Computed values

According to GGA-PBEsol, Ni6CoFe5 (No. 71) has a volume of 11 Å³ per atom. According to HSE06+D3, C6H2B2Cl2O4 (P-1) (at 4 GPa) has a volume of 11 Å³ per atom. In experiments on C6H2B2Cl2O4 (P-1) at ambient pressure, the volume is 13.04 Å³/atom (100 K, diffraction). At the HSE06 hybrid DFT level, ordered NiGe0.25Si0.75 (No. 99) shows an E_f of -0.4 eV per atom. According to r2SCAN meta-GGA, trirutile VTa2O6 (+2% biaxial strain parallel to (001)) (remark: not the ground state) has a volume of 12 Å³ per atom. Measurements on unstrained VTa2O6 (P42/mnm) find a volume of 11.05 Å³/atom (diffraction). According to RPA@r2SCAN, Be4OsGe (F-43m) has an E_f of -0.2 eV per atom. According to HSE06 hybrid DFT, ordered Mg0.25Hg0.75Se (No. 7) has a computed electronic band gap of 0.6 eV. At the GW (G0W0@HSE06) level, NaNCO (No. 6) shows a computed minimum direct band gap of 8.540 eV and a median photon energy of the optical transitions of 11.26 eV. At the CAM-B3LYP level, Mn2CaCs2Te4 (No. 12) shows a computed minimum direct band gap of 5.758 eV and a largest local spin magnetic moment μ_spin of 4.426 Bohr magnetons.